First-principles data

With DFT (PBEsol), we obtain for Fe<sub>2</sub>CoNi in Pmmm a lattice constant a of 2.474 Å, a lattice constant b of 3.492 Å, a lattice constant c of 4.979 Å, a density of 8.854 g/cm³ and a mean distance to the nearest neighbour of 2.472 Å.
With PBE+U, we obtain for Cu<sub>2</sub>NiO<sub>2</sub>F in P-3m1 a net moment of 0.2 μB/atom.
With DFT (PBE), we obtain for a sheet of GaS (+3% biaxial strain in its plane) an electron affinity of 4.4 eV.
Calculations on an isolated sheet of ordered Hf<sub>0.5</sub>Ti<sub>0.5</sub>S<sub>2</sub> with optB86b-vdW (remark: doubtful) yield a mean electron mass of 0.41 m_e.
Calculations on ilmenite-type MgSnO3 in R-3 with HSEsol yield a calculated band gap of 4.4 eV. As measured, MgSnO3 (phase not stated) has an optical gap of 3.38 eV (film, direct allowed, spray-deposited from 1:1 Mg:Sn solution, annealed at 500 C, Tauc plot).
With DFT (PBE), we obtain for an isolated sheet of Mg<sub>2</sub>SnSe<sub>6</sub>S a mean electron mass of 0.52 m_e.
Calculations on Sr2ScS3F in I4mm (at 1.5 GPa) with DFT (PBE) (remark: doubtful) yield a hole mass (harmonic mean over directions) of 0.558 m_e.
Calculations on In8Te2Se5S in Pm with PBE+D3(BJ) yield a density of 5.405 g/cm³, a mean distance to the nearest neighbour of 2.668 Å, a lattice constant a of 7.065 Å, a lattice constant b of 4.089 Å, a lattice constant c of 17.03 Å and a β of the conventional cell of 90.43 °.
With DFT (PBEsol), we obtain for Fe<sub>4</sub>Ni<sub>3</sub> in Immm ((001) biaxial strain, ε = -3.6%) a longest distance from Ni to its first shell of neighbours of 2.633 Å and a strain normal to the (001) plane of 2.775 %.
Calculations on α-germanium(II) sulfide with DFT-LDA yield a volume of 19 Å³/atom. When it is measured, the volume is 20.48 Å³/atom (diffraction).
Calculations on Li2Ni3F8 in R-3m with LDA+U yield a net moment of 0.5 μB/atom.
Calculations on an isolated sheet of molybdic anhydride with DFT-LDA yield an ionization energy of 8.8 eV.